PBEsol gives trigonal B2 N1 P1 [P3m1] (+2.4% uniaxial deformation along [1-100]) an atomic volume of 8.8 Å3/atom.
r2SCAN gives B11 TiAu [P4/nmm] an electron-phonon resistivity at 300 K of 16.1 μΩ-cm.
PBE gives orthorhombic Al2 Ti1 [Cmcm] a calculated VBM–CBM gap of 0.00 eV.
LDA gives LaGa2 [P6/mmm] a θ_D from elastic constants of 337.0 K.
PBEsol gives trigonal Ge1 Mg1 N2 [P3m1] (remark: without LO-TO splitting) a highest phonon wavenumber at q = 0 (without LO–TO splitting) of 819 1/cm.
PBEsol gives rhombohedral Hg1 O2 Sr1 [R-3m] (lattice parameters set to BaHgO2 values) a wavenumber of the lowest-lying optical phonon at the Brillouin zone centre (negative if imaginary) of 71.08 1/cm, a mean electronic dielectric constant ε_∞ of 3.532, a n_avg (long-wavelength limit, mean over directions) of 1.879 and a n_e − n_o of 0.313.
HSE06@PBE gives hawleyite (CdS) ((001) biaxial strain, ε_∥ = -3.6%, ε_⊥ = 0) a calculated minimum direct energy gap of 2.160 eV. In experiments on unstrained CdS (sphalerite, F-43m), the band gap is 2.42 eV (298 K).
r2SCAN predicts that trigonal ordered Ge0.25Si0.75 [P3m1] (-1% uniaxial deformation along [0001]) has a calculated VBM–CBM gap of 0.54 eV.
PBEsol predicts that tetragonal Ca2 O1 Se1 [P4/mmm] has a θ_D from elastic constants of 432.6 K.
r²SCAN+rVV10 predicts that tetragonal C1 Ge2 Si1 [P-4m2] (-3% (001) biaxial strain) has a mean density of states in a window of roughly ±0.2 eV centred on E_F of 0.058 states/eV per atom, a strain energy of 22.14 meV per atom and a half-trace of the in-plane stress tensor (compression negative) of -7.500 GPa.
MS2 predicts that CsCl-type IrAl (under 2.5 GPa pressure) has an atomic volume of 13.2 Å3/atom.
GFN1-xTB (tight binding) predicts that hcp Ag [P63/mmc] (+1% (0001) biaxial strain) (remark: without LO-TO splitting) has a highest phonon wavenumber at q = 0 (without LO–TO splitting) of 167 1/cm.
PBE+D3(BJ) predicts that rhombohedral Al1 Ga1 O3 [R3m] (-0.5% (0001) biaxial strain) has a second-order elastic constant C33 of 73.77 GPa, a second-order elastic constant C44 of 42.67 GPa, a strain energy of 0.408 meV per atom, a half-trace of the in-plane stress tensor (compression negative) of -1.450 GPa, a Poisson's ratio (Voigt–Reuss–Hill average) of 0.305 and a speed of sound (longitudinal, polycrystalline) of 6.073 km s⁻¹.
GFN1-xTB (tight binding) gives cubic ordered CuBr0.75Cl0.25 [P-43m] a bulk modulus K of 53 GPa.
r²SCANh predicts that tetragonal ordered Sc0.5In0.5N [P-4m2] has a calculated VBM–CBM gap of 2.34 eV.
WC gives wurtzite ZnS [P63mc] an atomic volume of 19.2 Å3/atom. Experiment gives ZnS (P63mc) a volume of 19.81 Å³/atom (diffraction).